With r2SCAN meta-GGA, we obtain for a (20-21)-oriented surface of C4MoRe4W (P-6m2) a surface energy σ of 3.69 J m⁻².
Calculations on CMoNb (Fdd2) with r2SCAN meta-GGA yield a net magnetization of 0.00 Bohr magnetons per atom.
Calculations on GaO3Ru (P-1) (spin polarization neglected) with r2SCAN meta-GGA yield a mean atomic volume of 10.2 Å^3/atom.
Calculations on CuFe3O5 (P-62m) with r2SCAN+U yield a largest atom-resolved magnetic moment of 3.73 μB and a saturation magnetisation μ_0M_s of 0.00 T.
Calculations on NiSbV (P63/mmc) with r2SCAN meta-GGA yield a formation energy from the elements of -0.18 eV per atom.
With r2SCAN meta-GGA, we obtain for B2BeFe5 (I4/mcm) a computed energy gap of 0.00 eV.
Calculations on Be2Na2O4Zn (Cm) with r2SCAN meta-GGA yield a formation energy from the elements of -2.03 eV per atom.
With r2SCAN meta-GGA, we obtain for BeMn6Nb6Si5 (P-62m) a G of 117 GPa and a modulus of elasticity of 283 GPa.
With r2SCAN+rVV10, we obtain for AsBa3Sb (Pnma) a mean atomic volume of 43.8 Å^3/atom.
Calculations on Be2AlF7 (R-3) with r2SCAN meta-GGA yield a G of 30 GPa and a modulus of elasticity of 66 GPa.
With r2SCAN+U, we obtain for Fe2MoO6 (Pm) a largest atom-resolved magnetic moment of 3.84 μB, a saturation magnetisation μ_0M_s of 0.00 T and an E(lowest non-FM order) − E(FM) of -200.2 meV per magnetic atom.
Calculations on AsCoMn (P-62m) with r2SCAN meta-GGA yield a ρ of 7.95 g/cm3, a ΔE vs. competing phases of 50 meV atom⁻¹, a cohesive energy of 3.89 eV per atom and a density of states at the Fermi energy of 0.47 per eV per atom.
Calculations on Mn2O(PO4) (C2/c) with r2SCAN+U yield a ΔE vs. competing phases of 21 meV atom⁻¹.
With HSE06 hybrid DFT, we obtain for FeK3Mo2O9 (Cmcm) a computed energy gap of 3.22 eV.
Calculations on KMnO4 (Pnna) with r2SCAN meta-GGA yield a mean atomic volume of 16.8 Å^3/atom. Experimentally, KMnO4 (Pnma) has a volume of 16.20 Å³/atom (diffraction).
With r2SCAN+rVV10, we obtain for a (210)-oriented surface of BeCN2 (I-42d) a surface energy σ of 0.59 J m⁻².
With r2SCAN+U, we obtain for divanadium trioxide (V2O3) (P-1) a computed minimum direct band gap of 1.22 eV. When V2O3 (C2/c) is measured, the band gap is 0.6 eV (at an unstated temperature).
With r2SCAN meta-GGA, we obtain for the (111) surface of MnIrBe2 (Fm-3m) a surface energy σ of 2.30 J m⁻².
Calculations on Ni4AlPSe4 (P4/n) with r2SCAN+rVV10 yield a formation energy from the elements of -0.36 eV per atom.
Calculations on AlNO4 (Pmn21) (spin polarization neglected) with r2SCAN+rVV10 yield a ρ of 2.68 g/cm3 and a cohesive energy of 4.78 eV per atom.
Calculations on t-zirconium(IV) oxide (spin polarization neglected) with r2SCAN meta-GGA yield a mean atomic volume of 11.3 Å^3/atom. In experiments on ZrO2 (P42/nmc), the volume is 11.13 Å³/atom (diffraction).
Calculations on O6RuSr2Tm (P21/c) with r2SCAN meta-GGA yield a ρ of 6.71 g/cm3 and a ΔE vs. competing phases of -41 meV atom⁻¹.
Calculations on B2MoN4NbWZr3 (Amm2) with r2SCAN meta-GGA yield a bulk elastic modulus of 293 GPa.
With r2SCAN meta-GGA, we obtain for Fe2RhRu3Sn2 (I-42d) a ρ of 10.56 g/cm3, a ΔE vs. competing phases of -10 meV atom⁻¹, a cohesive energy of 5.22 eV per atom and a density of states at the Fermi energy of 0.21 per eV per atom.
Calculations on MoNi2P3Zn (P4/nmm) with r2SCAN+rVV10 (remark: the magnetic order is undecided) yield a largest atom-resolved magnetic moment of 0.46 μB, a saturation magnetisation μ_0M_s of 0.00 T, an absolute DOS spin polarization at E_F of 0.00 % and an E(lowest non-FM order) − E(FM) of -1 meV per magnetic atom.
With r2SCAN meta-GGA, we obtain for BeF6Mn (P21/m) a computed energy gap of 2.67 eV.
Calculations on Al2AsBi (I-42d) with r2SCAN+rVV10 yield a formation energy from the elements of -0.26 eV per atom.
Calculations on NiAuSn2Bi4 (P21/m) with r2SCAN+rVV10 yield a ρ of 10.38 g/cm3, a ΔE vs. competing phases of 57 meV atom⁻¹, a cohesive energy of 3.28 eV per atom and a density of states at the Fermi energy of 0.44 per eV per atom.
Calculations on CoHfN3Y (Pnma) with r2SCAN meta-GGA yield a mean atomic volume of 11.4 Å^3/atom.
Calculations on Fe2Rh3Si (R-3m) with r2SCAN meta-GGA yield a mean atomic volume of 13.4 Å^3/atom.
Calculations on Ba2Ir2S5 (P1) with r2SCAN meta-GGA yield a net magnetization of 0.00 Bohr magnetons per atom.
With r2SCAN meta-GGA, we obtain for the (10-11) surface of Mg19P2N10Te (P63/mmc) (remark: may be polar) a surface energy σ of 1.31 J m⁻².